{"compound": "Cu2Si", "space_group": "Fm-3m", "system": "on the lattice of Cu2Ge", "method": "PET-OMat-S (machine-learned potential)", "lowest zone-center optical phonon frequency (negative if imaginary) [cm⁻¹]": 128.4}
{"compound": "Ga₃PAs₂", "space_group": "No. 44", "method": "r2SCAN0", "theoretical Eg [eV]": 2.64}
{"compound": "In₃PAs₂", "space_group": "No. 25", "method": "N12", "theoretical Eg [eV]": 0.00, "measured": "In3PAs2 (alloy, F-43m): band gap = 0.7 eV (0 K, transmission edge and photoluminescence)"}
{"compound": "ScZr₂ZnCu₂Al₃", "space_group": "No. 38", "method": "PBEsol", "remark": "doubtful", "room-temperature resistivity [uOhm cm]": 63.1}
{"compound": "CN", "space_group": "Pnnm", "system": "+0.5% biaxial strain in the (010) plane", "method": "HSE06+BSE", "BSE refractive index at 589 nm": 2.298, "measured": "CN (Pbca): refractive index = 1.462 (film, at 670 nm, 100 K, two-laser interferometry)"}
{"compound": "TiSi₄TaC₆", "space_group": "No. 156", "system": "ε_biax = +2.4% in the (101̄0) plane", "method": "N12", "atomic volume [Å^3/atom]": 11.4}
{"compound": "wolframite InTaO₄", "space_group": "No. 13", "system": "-0.5% uniaxial strain parallel to [010]", "method": "HSE06", "theoretical Eg^dir [eV]": 5.495}
{"compound": "Hf2N2Se", "space_group": "Immm", "method": "GLLB-SC", "directionally averaged hole effective mass (harmonic mean) [m_0]": 0.343}
{"compound": "Ca₈N₂Bi₂TeSe", "space_group": "No. 38", "method": "r2SCAN0", "theoretical Eg^dir [eV]": 2.726}
{"compound": "BaCaTi₂O₆", "space_group": "No. 146", "method": "PBEsol", "static dielectric constant": 17.9}
{"compound": "Li₂Sn₂BrCl₅", "space_group": "No. 1", "method": "MACE-MPA-0 (machine-learned potential)", "remark": "without LO-TO splitting", "maximum zone-center phonon frequency (no LO-TO splitting) [cm⁻¹]": 278}
{"compound": "MgCr₂O₅", "space_group": "No. 63", "method": "TM", "density of states within about 0.4 eV of the Fermi energy [states/eV per atom]": 0.292, "spin polarization near the Fermi level [%]": 99.27, "maximum local spin moment [Bohr magnetons]": 1.946}
{"compound": "SbGaPAs", "space_group": "R3m", "method": "HSE06", "remark": "doubtful", "theoretical Eg^dir [eV]": 0.500}
{"compound": "Zr₃S₄Te₂", "space_group": "No. 164", "system": "under 3 GPa", "method": "r2SCAN+rVV10", "density of states within about 0.2 eV of the Fermi energy [states/eV per atom]": 0.221}
{"compound": "CaPdCuGa", "space_group": "No. 160", "method": "PBEsol", "atomic volume [Å^3/atom]": 19.3}
{"compound": "ZrTiGe2O8", "space_group": "Immm", "method": "PET-OMat-S (machine-learned potential)", "lowest zone-center optical phonon frequency (negative if imaginary) [cm⁻¹]": 48.65}